Crystal & Symmetry & System & Theory & Remark & Result & lab value \\
\hline
rhombohedral Ti₂CN & R3̄m & (101̄0) slab, 4.4-Å-thick slab & PBEsol & - & electron work function 4.29 eV & - \\
rhombohedral GaInO₃ & R3c & - & r²SCAN & - & mean atomic volume 11.1 Å³/atom & GaInO3 (P63/mmc): volume = 11.42 Å³/atom (diffraction) \\
ZrTiN2 & Amm2 & - & PBE & - & electronic density of states near the Fermi level (within about 0.4 eV) 0.412 states/eV per atom & - \\
trigonal Zr₂S₂SeTe & P3m1 & neutral Se-on-Te antisite (Se(Te)), 24-site supercell & LDA & - & electronic density of states near the Fermi level (within about 0.4 eV) 0.471 states/eV per atom & - \\
B3 TiC & - & - & PBE & - & heat of formation -0.21 eV/atom & TiC (NaCl type, Fm-3m): formation enthalpy = -184.1 kJ/mol (298 K) \\
cubic TiCo & Pm3̄m & - & LDA & doubtful: it includes the strain energy of another functional's geometry & heat of formation -0.45 eV/atom & formation enthalpy = -82.6 kJ/mol (298 K, direct synthesis calorimetry) \\
orthorhombic WMoCuAl₅ & Cmmm & neutral N interstitial defect (Nᵢ), +1.5% biaxial epitaxial strain on (110) (ordered-phase indexing), 32-atom simulation cell, elemental phases as reference & PET-OMat-S (machine-learned potential) & - & E_form 0.35 eV & - \\
trigonal TiSTe & P3m1 & 2D form, 2-layer-thick film & r²SCAN & - & electron work function 5.16 eV & - \\
tetragonal KLaHf₂O₆ & I4̄2m & (100) slab, 11.4-Å-thick slab & PBE & - & electron affinity χ 1.85 eV & - \\
triclinic Zn₄Si₃GeN₈ & P1 & neutral vacancy on the Si sublattice (V(Si)) (site 2 of 3), 32-site supercell & mBJ & - & net μ_spin per cell 4 μ_B; largest atomic spin magnetic moment 0.595 μ_B & - \\
monoclinic Ga₂Al₃P₅ & Cm & neutral vacancy on the P sublattice (V(P)) (site 4 of 5), 30-atom cell, chemical potentials of the pure elements & r²SCAN & - & E_form 4.53 eV & - \\
YBiSbO4Br & I4/mmm & - & MACE-MPA-0+D3(BJ) (machine-learned potential) & - & heat of formation -2.28 eV/atom & - \\
orthorhombic WMo & Cmmm & (100) slab, 6.4-Å-thick slab & SevenNet-0 (machine-learned potential) & - & surface formation energy 4.22 J/m² & - \\
trigonal Ir₂ZnSi₂ & P3̄m1 & (0001) slab, 11.0-Å-thick slab & PBE & - & mean distance to the closest neighbouring atom 2.433 Å; extent of the slab's atomic coordinates along the surface normal 8.989 Å; minimum distance between any two atoms 2.398 Å & - \\
trigonal In₂AlAs₃ & P3m1 & (112̄0) slab, 8.5-Å-thick slab & HSE06 & - & electron affinity χ 3.78 eV & - \\
matlockite-type BaFI & P4/nmm & Te dopant on an I site (Te(I)), 1 of 8 replaced & PBE & doubtful & lattice parameter c 8.486 Å & - \\
marcasite-type RuSb₂ & - & neutral Sb-on-Ru antisite (Sb(Ru)), -2.4% biaxial strain in the (001) plane, 24-atom supercell & PBE & - & average outward relaxation of the first-neighbor shell around the defect 0.257 Å; max. displacement of host atoms 0.378 Å & - \\
NiFe & P4/mmm & (110) surface, 3.4 Å film & PBE & - & magnetization M 1.81 Bohr magnetons per atom & - \\
AlSb & - & (110) slab, 10.9-Å-thick slab & PBEsol+D3 & doubtful: it includes the strain energy of another functional's geometry & surface formation energy 0.75 J/m² & - \\
monoclinic InGaPAs & Cm & - & PBEsol & - & heat of formation -0.24 eV/atom & - \\
cubic perovskite SrTiO₃ & - & neutral vacancy on the Sr sublattice (V(Sr)), 35-atom cell, chemical potentials of the pure elements & PBEsol & - & E_form 8.75 eV & - \\
TiSb2 & I4/mcm & (101) surface, 6.5 Å film & LDA & doubtful: it includes the strain energy of another functional's geometry & surface formation energy 1.17 J/m² & - \\
trigonal Ga₂TeSe & P3̄m1 & - & PET-OMAD-S+D3(BJ) (machine-learned potential) & - & C44 14.34 GPa & - \\
monoclinic InAl₃AsBi₃ & Cm & (010) slab, 4.4-Å-thick slab & PBEsol & - & mean distance to the closest neighbouring atom 2.597 Å; extent of the slab's atomic coordinates along the surface normal 3.178 Å; minimum distance between any two atoms 2.411 Å & - \\
hexagonal Ti₂NCl & P6̄m2 & - & PBE & - & C13 50.54 GPa; C33 278.2 GPa; C44 96.62 GPa; Poisson's ratio (Voigt–Reuss–Hill average) 0.192; aggregate compressional wave velocity VP 7.632 km s⁻¹; polycrystalline transverse sound velocity 4.715 km s⁻¹ & - \\
hexagonal TiPdGe & P6̄2m & (101̄0) slab, 3.8-Å-thick slab & PBE & - & electron work function 4.41 eV & - \\
rhombohedral Ta₂Si₃C₅ & R3m & neutral vacancy on the C sublattice (V(C)) (site 2 of 5), 40-atom cell, chemical potentials of the pure elements & PET-OMat-S (machine-learned potential) & - & E_form 0.73 eV & - \\
AuCuAl2 & P21/m & (100) surface, 18.6 Å film & PET-MAD-S 1.6 (machine-learned potential) & - & surface formation energy 1.25 J/m² & - \\
tetragonal BTaO₄ & I4₁/amd & (100) slab, 9.3-Å-thick slab & HSE06@PBE & - & calculated smallest valence-to-conduction band gap at the same k-point 5.112 eV & - \\
tetragonal Y₂PN & P4/mmm & - & HSE06 & - & calculated band-gap energy 0.00 eV & - \\
TiSnS3Se & P3m1 & - & HSE06 & - & calculated largest Eg near the Fermi energy 0.594 eV; calculated electronic gap between occupied and empty levels 0.594 eV & - \\
trigonal InAl₂P₂As & P3m1 & (112̄0) slab, 8.0-Å-thick slab & PBEsol & - & surface formation energy 0.71 J/m² & - \\